Calculated properties

Within LDA, SrTlO<sub>6</sub>Br in P312 is found to have a mean atomic volume of 14.0 Å³ per atom.
In<sub>4</sub>GaScAs<sub>6</sub> in Pmm2 was studied in PBEsol, where its mean atomic volume equals 27.2 Å³ per atom.
Within PBEsol, anti-ThCr2Si2-type Dy<sub>2</sub>BiO<sub>2</sub> (pressurized to 2.5 GPa) is found to have a mean atomic volume of 19.0 Å³ per atom.
Hf<sub>3</sub>NbRh<sub>12</sub> in Im-3m was studied in PET-MAD-S 1.6 (machine-learned potential), where its mean atomic volume equals 14.9 Å³ per atom.
Pt<sub>5</sub>Cu<sub>7</sub> in Cm (ε<sub>biax</sub> = +3% in the (001) plane) was studied in MEAM (force field), where its mean atomic volume equals 13.5 Å³ per atom.
Rb<sub>2</sub>PdH<sub>6</sub> in Fm-3m (ε<sub>biax</sub> = +0.5% in the (001) plane) was studied in PET-OMat-S+D3(BJ) (machine-learned potential), where its mean atomic volume equals 16.6 Å³ per atom.
ordered Hf<sub>1.5</sub>Ti<sub>0.5</sub>CS in P3m1 was studied in PET-MAD-S 1.6 (machine-learned potential), where its mean atomic volume equals 14.3 Å³ per atom.
Within PBEsol, manganese aluminum germanide in Pmmn (UUDD spin arrangement) is found to have a mean atomic volume of 14.5 Å³ per atom. Experimentally, MnAlGe (P4/nmm) has a volume of 15.15 Å³/atom (diffraction).
AlSeF in C2/m was studied in r2SCAN+D3(BJ), where its mean atomic volume equals 19.0 Å³ per atom.
manganese dihydride in I4/mmm (pressurized to 15 GPa) was studied in r²SCAN (remark: not the ground state), where its mean atomic volume equals 5.8 Å³ per atom.
ordered Zr<sub>2</sub>Te<sub>2.5</sub>S<sub>0.5</sub> in C2/m was studied in r²SCAN, where its mean atomic volume equals 26.8 Å³ per atom.
C<sub>6</sub>H<sub>6</sub>N<sub>2</sub>OS<sub>2</sub> in P2<sub>1</sub> (pressurized to 1 GPa) was studied in r2SCAN+D3(BJ)-ATM, where its mean atomic volume equals 10.6 Å³ per atom. As measured, C6H6N2OS2 (P21) at ambient pressure has a volume of 11.79 Å³/atom (203 K, diffraction).